* LuKO2 in P63/mmc, No. 194, external pressure of 20 GPa: OFR2 average volume per atom 12.9 A^3/atom
* TaCa5Sb3O15 in P3m1, No. 156: DFT (r2SCAN) average volume per atom 12.7 A^3/atom
* Ag3BiSe4 in Pc: DFT (r2SCAN) average volume per atom 28.1 A^3/atom
* BiTh in R-3m, No. 166, +1% uniaxial deformation along [0001]: OFR2 average volume per atom 30.2 A^3/atom
* IrPtNi2Al4 in I4mm: DFT (PBEsol) average volume per atom 12.9 A^3/atom
* bcc chromium: MACE-MPA-0 (machine-learned potential) average volume per atom 11.8 A^3/atom; vs lab value: volume 11.99 Å³/atom (diffraction)
* HfZnO3 in R-3c, No. 167: MACE-MPA-0 (machine-learned potential) average volume per atom 12.1 A^3/atom
* Al2GeS in I-42d, at 6 GPa: MACE-MPA-0 (machine-learned potential) average volume per atom 20.8 A^3/atom
* KAsHf2O6 in Amm2: DFT (r2SCAN) average volume per atom 13.7 A^3/atom
* BaSeCl in Immm, No. 71: DFT (PBEsol) average volume per atom 32.6 A^3/atom
* Ru2As3N in Pm, No. 6: DFT (LDA) average volume per atom 14.6 A^3/atom
* Ga3LiCa in I-4m2, No. 119, -4.5% uniaxial deformation along [100]: DFT (r2SCAN) average volume per atom 19.0 A^3/atom